BEEF-vdW run on ZnAs2Te in R3m (remark: doubtful: the gap is so narrow that the bands may be inverted) finished: average electron effective mass = 0.15 m_e
MACE-MPA-0 (machine-learned potential) run on Cu9Hg2Ge in P4/mmm finished: VRH shear modulus G = 36.63 GPa, VRH Young's modulus = 99.27 GPa, elastic stiffness c11 = 145.6 GPa, elastic stiffness c12 = 99.88 GPa, elastic stiffness c13 = 99.18 GPa, elastic stiffness c33 = 140.1 GPa
MACE-MPA-0 (machine-learned potential) run on CsMg4PAs2 in P4/mmm finished: elastic stiffness c44 = 7.35 GPa, Poisson's ratio (Voigt–Reuss–Hill average) = 0.228, longitudinal wave speed cL in a polycrystal = 3.533 km s⁻¹, polycrystalline shear wave velocity = 2.098 km s⁻¹, elastic Debye temperature θD = 230.8 K
MACE-MPA-0 (machine-learned potential) run on Ca2Au4Zn3Ga in P-4m2 finished: average volume per atom = 20.8 A^3/atom
vdW-DF-cx run on PdAg2Sn4 in C2/m finished: density of states N(E) averaged over approximately EF ± 0.2 eV = 0.378 states/eV per atom
r²SCAN run on Zn5HgSe3Te3 in P3m1, at 0.5 GPa finished: 50th-percentile optical transition energy = 4.902 eV
PET-OMAD-S (machine-learned potential) run on Hf2Zr7C6 in P1 finished: formation energy = -0.80 eV/atom
r²SCAN run on Ti8Ge in I4/mmm, uniaxially strained by -1% along [110] finished: average volume per atom = 16.7 A^3/atom
PBEsol+DMFT run on V2CSb in P63/mmc finished: max. long-lived d moment (PM state) = 0.262 μ_B, largest instantaneous d-shell magnetic moment = 1.826 μ_B, quasiparticle mass enhancement 1/Z = 1.283
r2SCAN+D3(BJ) run on AgNCO in P21/m finished: average volume per atom = 14.1 A^3/atom [measured: volume 14.89 Å³/atom (diffraction)]
r²SCAN run on Ti2InGe in P4/mmm finished: formation energy = -0.37 eV/atom
LDA run on KIrSe2 in R-3m finished: lowest zone-center optical phonon frequency (negative if imaginary) = 108.9 cm^-1